First-principles data

HfPdGe (Pnma) by r2SCAN => modulus of rigidity (G) 83 GPa, Young's modulus 214 GPa
Dy₅CoBi₂ (Pnma) by r2SCAN+rVV10 => modulus of rigidity (G) 31 GPa, Young's modulus 80 GPa
DyCd₅ (Cmmm) by r2SCAN => modulus of rigidity (G) 26 GPa, Young's modulus 67 GPa
Sc₂Ni₂Sn (P4/mbm) by r2SCAN => modulus of rigidity (G) 43 GPa, Young's modulus 115 GPa
Hf₂ZrGe₂ (P4/mbm) by r2SCAN => modulus of rigidity (G) 91 GPa, Young's modulus 224 GPa
Fe₅Co₂ (R3̄m) by r2SCAN => modulus of rigidity (G) 109 GPa, Young's modulus 276 GPa
Ga₄GeSb₂Se (I4̄) by r2SCAN => modulus of rigidity (G) 35 GPa, Young's modulus 87 GPa
NiAs-type niobium monosulfide (P6₃/mmc) by r2SCAN+rVV10 => modulus of rigidity (G) 105 GPa, Young's modulus 266 GPa
Nb2Mn3Si (P63/mmc) by r2SCAN => modulus of rigidity (G) 113 GPa, Young's modulus 279 GPa
VAl (Cmmm) by r2SCAN => modulus of rigidity (G) 82 GPa, Young's modulus 198 GPa
SbTeSe₄ (P2/m) by PBEsol => modulus of rigidity (G) 13 GPa, Young's modulus 34 GPa
Al31VO48 (R3) by r2SCAN => modulus of rigidity (G) 159 GPa, Young's modulus 394 GPa
La₃Pt₄Zn₇ (C2/m) by r2SCAN => modulus of rigidity (G) 24 GPa, Young's modulus 67 GPa
D019 Ti₃Ga (P6₃/mmc), NM calculation by r2SCAN => modulus of rigidity (G) 59.4 GPa, Young's modulus 154 GPa
ScHf₂Sb (Cmcm) by r2SCAN => modulus of rigidity (G) 50 GPa, Young's modulus 128 GPa
NbCo6Al5 (Cmmm) by r2SCAN => modulus of rigidity (G) 114 GPa, Young's modulus 281 GPa
CuTa₂S₄ (P3m1) by r2SCAN+D4 => modulus of rigidity (G) 37 GPa, Young's modulus 94 GPa
RbLuZnSe3 (Cmcm) by r2SCAN => modulus of rigidity (G) 17 GPa, Young's modulus 42 GPa
half-Heusler LaPtBi (F-43m) by r2SCAN+rVV10 => modulus of rigidity (G) 37 GPa, Young's modulus 97 GPa
Hf₃₆CuSn₁₈P₁₇ (P3̄m1) by PBEsol => modulus of rigidity (G) 37 GPa, Young's modulus 101 GPa
β-CeZnPO by r2SCAN => modulus of rigidity (G) 56 GPa, Young's modulus 141 GPa
Ti₅CN₄ (R3̄m) by r2SCAN => modulus of rigidity (G) 205 GPa, Young's modulus 497 GPa; vs observed: Ti5CN4 (alloy, Fm-3m): Young's modulus 451 GPa (298 K, sound velocity)
Gd₃Pt₅ (P6̄2m) by r2SCAN+rVV10 => modulus of rigidity (G) 40 GPa, Young's modulus 109 GPa
NbGe (P2₁3) by PBEsol => modulus of rigidity (G) 85 GPa, Young's modulus 220 GPa